Crystal  Space group  System  Functional  Remark  Result  experimental value
vacancy-ordered double perovskite potassium hexabromostannate  #225  under biaxial strain of -0.5% in the (110) plane  PET-MAD-S 1.6 (machine-learned potential)  -  E_strain 0.150 meV per atom; avg. in-plane stress (+ = tension) -0.148 GPa  -
monoclinic Ge2Bi2Te5  #8  -  PBE  doubtful: it includes the strain energy of another functional's geometry  enthalpy of formation -0.10 eV per atom  Ge2Bi2Te5 (P-3m1): formation enthalpy = -210 kJ/mol, or -0.2418 eV/atom (powder, 298 K, EMF of concentration cells)
InGa3Al2P6  R3  -  PET-MAD-S 1.6+D3(BJ) (machine-learned potential)  -  average volume per atom 20.9 Å³/atom  -
orthorhombic disilicon dinitride oxide  #36  -  r2SCAN  -  average volume per atom 11.9 Å³/atom  volume = 11.76 Å³/atom (diffraction)